Computed values

Compound	Space group	System	Theory	Remark	Result	observed
Hf18 N36 Zn17	P3m1	-	r2SCAN	-	E$_f$ -1.13 eV atom⁻¹	-
CoGaSn	R-3m	-	r2SCAN	-	crystal density 8.06 g/cc; cohesive energy of the solid 3.59 eV atom⁻¹; D(E$_F$) 0.66 per eV per atom	-
Nd1 O4 Ta1	I222	-	PBEsol	-	crystal density 7.70 g/cc	-
Ir1 Os1 S1 Sb1 Se1 Te1	Pca2$_1$	-	r2SCAN+rVV10	-	shear modulus 102 GPa; modulus of elasticity in tension 253 GPa	-
Al6 As11 In6 Sb1	P1	-	r2SCAN+rVV10	-	crystal density 4.84 g/cc; energy above the convex hull of competing phases 16 meV atom⁻¹; cohesive energy of the solid 3.57 eV atom⁻¹	-
Al2 Ni3	I4/mmm	-	r2SCAN	-	average volume per atom 11.4 A^3/atom	-
(0001)-oriented In1 Se6 Ta2 W1 surface	P$\bar{6}$	-	r2SCAN	on (0001), next to In	r2SCAN dissociative adsorption energy of H$_2$ (adjacent fragments) 0.96 eV	-
KScZr2O2N2	P63mc	-	r2SCAN	-	net magnetization 0.00 μB/atom	-
Hf1 O6 Ta1 Y1	P2$_1$2$_1$2$_1$	-	HSE06	-	calculated minimum direct band gap 5.90 eV; crystal density 8.06 g/cc; energy above the convex hull of competing phases 24 meV atom⁻¹	-
Re4RuC3	P-6m2	-	r2SCAN	-	E$_f$ 0.08 eV atom⁻¹	-
(01$\bar{1}$1)-oriented Be2 Mg1 N2 surface	P$\bar{3}$m1	-	band alignment in G0W0 (on r2SCAN's bands)	-	G₀W₀ ionization energy (IE) of the lowest-energy facet 5.36 eV; electron affinity χ of the lowest-energy surface from G_0W_0 -0.87 eV	-
N9 P1 Ra1 Si5	Cm	-	r2SCAN	-	crystal density 4.58 g/cc; energy above the convex hull of competing phases 22 meV atom⁻¹; cohesive energy of the solid 5.68 eV atom⁻¹	-
V3S4	P1	-	r2SCAN	-	average volume per atom 17.9 A^3/atom	V3S4 (P63/m): volume = 16.91 Å³/atom (170 K, diffraction)
Cs2 O2 Zn1	I4/mmm	-	r2SCAN	-	shear modulus 9 GPa; modulus of elasticity in tension 25 GPa	-
Lu2WO6	P42/mnm	-	HSE06	-	calculated minimum direct band gap 4.15 eV	-
C2 Lu2 Sb1 Ta1	P6$_3$/mmc	-	r2SCAN	-	net magnetization 0.00 μB/atom	-
Co8 Ni1 Ta3	P4/mmm	-	r2SCAN	-	E$_f$ -0.11 eV atom⁻¹	-
B2 Pd5	C2/c	-	PBEsol	-	net magnetization 0.00 μB/atom	-
Cu7 Li1 Pt4	P2/m	-	r2SCAN	-	K$_0$ 177 GPa	-
(0 1 $\bar{1}$)-oriented Na11 S16 Sb3 surface	P1	-	r2SCAN	-	γ$_{surf}$ 0.23 J/m2	-
Ba1 Ca1 Co1 N2	C2/m	-	r2SCAN	-	average volume per atom 19.1 A^3/atom	-
Ga15 In16 P31 Si2	Pm	treated as non-magnetic	r2SCANh	-	average volume per atom 22.8 A^3/atom	-
KHf4Zr2N7	R-3m	-	r2SCAN	-	crystal density 9.66 g/cc; energy above the convex hull of competing phases 36 meV atom⁻¹; cohesive energy of the solid 6.87 eV atom⁻¹; D(E$_F$) 0.22 per eV per atom	-
TiFe2Ni8Ga4Ge	P4/mmm	(110) surface	r2SCAN	on the TiNi4Ga2Ge side of (110), N next to Ti, H to Ni and Ti	ΔE‡_diss(NH$_3$*, r²SCAN) 1.03 eV; E$_{TS}$(NH$_3$ dissociation, r²SCAN) -0.35 eV	-
CuPtS2	P2/m	-	r2SCAN	-	E$_f$ -0.36 eV atom⁻¹	-
LiTaO2	Cm	(131) surface	r2SCAN	may be polar	γ$_{surf}$ 1.02 J/m2	-
Cu16 O24 Sr7 Zn1	P1	-	r2SCAN	-	net magnetization 0.00 μB/atom	-
Al1 Pt8	P$\bar{3}$1m	-	r2SCAN	-	shear modulus 66 GPa; modulus of elasticity in tension 183 GPa	-
As1 Cu3 Mo1 Se3	Pma2	-	SCAN	-	crystal density 5.81 g/cc	-
B1 C1 Re2	P$\bar{3}$m1	-	PBEsol	-	E$_f$ -0.21 eV atom⁻¹	-
Co1 Pt2 Sn3	P6$_3$/mmc	-	r2SCAN	-	K$_0$ 127 GPa	-
Cd2 Ga2 S5	C2	-	r2SCAN	-	net magnetization 0.00 μB/atom	-